crystal & space group & case & method & remark & result & experimental value \\
\hline
In2B3As3Sb2 & Imm2 & - & GGA-PBEsol & - & formation energy 0.29 eV/atom & - \\
cobalt digermanide (CoGe2) & P4_2/mnm & +2% biaxial strain in the (001) plane & PET-OMat-S (machine-learned potential) & - & energy relative to the unstrained cell 8.142 meV/atom; mean in-plane stress, positive in tension 3.697 GPa & - \\
MnBi2O6 & P-31m & on the lattice of MgBi2O6 & WC & - & density of states within about 0.2 eV of the Fermi level 0.409 states/eV per atom; spin polarisation near the Fermi level 10.94 %; largest spin moment on one atom 2.679 μB & - \\
CrMnO3 & Pna2_1 & - & PBE+U & - & magnetic moment 1.40 μB/atom & - \\
MgGeP2 & I-42d & - & HSE12 & - & computed smallest direct gap 2.346 eV; median energy of the optical transitions 5.372 eV & MgGeP2 (sphalerite, F-43m): band gap = 2.0 eV \\
Hf6Co4Cu5Au & Amm2 & -0.8% uniaxial strain along [001] & GGA-PBEsol & - & volume 15.2 Å³/atom & - \\
Sr2Pd3AuBi4 & P-4m2 & - & optB86b-vdW & - & density of states within about 0.2 eV of the Fermi level 0.435 states/eV per atom & - \\
ScCsTe2O8 & P-3m1 & - & SCAN & doubtful: it includes the strain energy of another functional's geometry & formation energy -1.71 eV/atom & - \\
La4Sc2O & I4/mmm & - & HSE & - & volume 31.4 Å³/atom & - \\
ordered GeTe0.5S1.5 & C2 & - & r²SCAN & - & median energy of the optical transitions 5.210 eV & - \\
AsSb & P6_3/mmc & - & r2SCAN+D3(BJ) & - & density of states within about 0.2 eV of the Fermi level 0.436 states/eV per atom; mean Fermi velocity 9.779 10⁵ m/s; energy relative to the C2/m structure 148.2 meV/atom & - \\
La2BiAs & P4/mmm & at 0.5 GPa & SCAN+rVV10 & - & density of states within about 0.2 eV of the Fermi level 0.083 states/eV per atom & - \\
Zn2Ga3AlO8 & R-3m & +5.4% shear strain between [1-100] and [0001] & GGA-PBEsol & - & energy relative to the unstrained cell 7.278 meV/atom; shear stress 4.248 GPa & - \\
Si2GeSn & Pmm2 & +1.5% biaxial strain in the (001) plane & r²SCAN & - & lowest optical phonon at the zone centre (negative if imaginary) 84.37 cm⁻¹ & - \\
Hf9Ni11 & I4/m & at 2 GPa & r2SCAN+SOC & - & density of states within about 0.4 eV of the Fermi level 0.598 states/eV per atom & - \\
ordered CrSeCl0.5I0.5 & Pmm2 & +1% biaxial strain in the (001) plane & rev-vdW-DF2 & - & largest spin moment on one atom 2.997 μB; energy relative to the unstrained cell 1.641 meV/atom; mean in-plane stress, positive in tension 1.127 GPa & - \\
HfNbCS & P-3m1 & - & HSE & doubtful: it includes the strain energy of another functional's geometry & energy relative to the P-6m2 order 6.000 meV/atom & - \\
CsBiTe2 & R3m & - & r²SCAN & - & electron effective mass 0.17 m_e & - \\
ZrGaAl2 & P4/mmm & - & MACE-MPA-0 (machine-learned potential) & - & shear modulus (Hill average) 57.61 GPa; Young's modulus (Hill average) 146.6 GPa; elastic constant C11 172.3 GPa; elastic constant C12 81.88 GPa; elastic constant C13 72.16 GPa; elastic constant C33 171.6 GPa & - \\
C14H14Cl2HgN2O & P-1 & - & rVV10 & - & volume 10.9 Å³/atom & volume = 11.55 Å³/atom (293 K, diffraction) \\
W3Pt & Pm-3n & on the lattice of Nb3Pt & optB88-vdW & - & density of states within about 0.2 eV of the Fermi level 1.041 states/eV per atom & - \\
Ni3Sn & P6_3/mmc & +2% uniaxial strain along [0001] & LAK & - & density of states within about 0.2 eV of the Fermi level 0.634 states/eV per atom & - \\
CrRu2ZnCd & Pmmn & - & r²SCAN & - & density of states within about 0.4 eV of the Fermi level 0.738 states/eV per atom & - \\
PbZnSeTe & P2/m & - & optPBE-vdW & doubtful: it includes the strain energy of another functional's geometry & formation energy -0.35 eV/atom & - \\
YTaN2O & Pmc2_1 & - & MACE-MPA-0 (machine-learned potential) & - & formation energy -2.01 eV/atom & - \\
ordered AlP0.5As0.375Sb0.125 & P3m1 & - & SCAN & - & computed smallest direct gap 0.878 eV & - \\
InGaPSb & P2221 & +2% biaxial strain in the (001) plane & SG4 & - & energy relative to the unstrained cell 5.252 meV/atom; mean in-plane stress, positive in tension 1.582 GPa & - \\
ordered In0.5Ga0.25Al0.25N & Imm2 & +2% biaxial strain in the (001) plane & mTASK & - & computed band gap 1.24 eV & - \\
Mn2RuPd6 & Fmmm & - & GGA-PBEsol & doubtful & computed band gap 0.00 eV & - \\
Ca4CuO5 & I4/m & - & GGA-PBEsol & - & magnetic moment 0.10 μB/atom & - \\
Ni2CuSe6 & C2/m & - & rVV10 & - & density of states within about 0.2 eV of the Fermi level 0.520 states/eV per atom & - \\
hcp Ga & P63/mmc & - & GGA-PBEsol & - & density of states within about 0.2 eV of the Fermi level 0.387 states/eV per atom; mean Fermi velocity 16.04 10⁵ m/s; energy relative to the Pa-3 structure -18.01 meV/atom & - \\